BaLuCuSe3 (space group Cmcm)
functional: HSEsol
V/N: 24.4 Å³/atom

cubic LiNi3H4 (space group Pm-3m)
functional: DFT-r2SCAN
V/N: 6.2 Å³/atom

hexagonal LiPdAu2Sn4 (space group P6_3mc)
functional: DFT-r2SCAN
V/N: 22.0 Å³/atom

tetragonal Mo2ReO6 (space group P4_2/mnm)
functional: DFT-r2SCAN
V/N: 10.8 Å³/atom

orthorhombic Sr2CrO3 (space group Immm)
functional: r2SCAN+U
V/N: 14.8 Å³/atom

rhombohedral Nb3V3Sn2 (space group R32)
functional: DFT-PBE
V/N: 17.1 Å³/atom

orthorhombic Co3InSnGe (space group Cmmm)
functional: DFT-r2SCAN
V/N: 16.4 Å³/atom

monoclinic KCaPS4 (space group P2_1/m)
functional: DFT-PBE
V/N: 26.0 Å³/atom

tetragonal Ti5NbCo2 (space group P-4m2)
functional: DFT-PBE
V/N: 15.1 Å³/atom

hexagonal VSe (vanadium(II) selenide) (space group P6_3/mmc)
functional: DFT-HSE06
V/N: 18.7 Å³/atom
experiment: volume = 16.59 Å³/atom (diffraction)

thortveitite-type magnesium diarsenate
functional: r2SCAN+rVV10
V/N: 11.7 Å³/atom
experiment: volume = 11.77 Å³/atom (diffraction)

orthorhombic CrSBr (chromium thiobromide) (space group Pmmn)
functional: DFT-PBE
V/N: 25.8 Å³/atom